DFT results

With PBE, we obtain for GaP (space group P-6m2) a DOS near EF (about ±0.2 eV) of 0.408 states/eV per atom and a relative energy E_rel (reference: R-3m structure) of 421.7 meV atom⁻¹.
With LDA (VWN), we obtain for HfVS4 (space group P21/m) a largest atomic spin magnetic moment of 0.939 Bohr magnetons.
In the lab, SiC (P3m1) shows a volume of 10.34 Å³/atom (diffraction). With PBE, we obtain for 10H-SiC (space group P3m1) an atomic volume of 10.5 Å³/atom.
Calculations on hexagonal cesium vanadium bromide (CsVBr3) (space group P63/mmc) ((10-10) in-plane biaxial strain of +3%) with PBEsol (remark: not the ground state; without LO-TO splitting) yield a top zone-centre optical mode of 278 cm-1.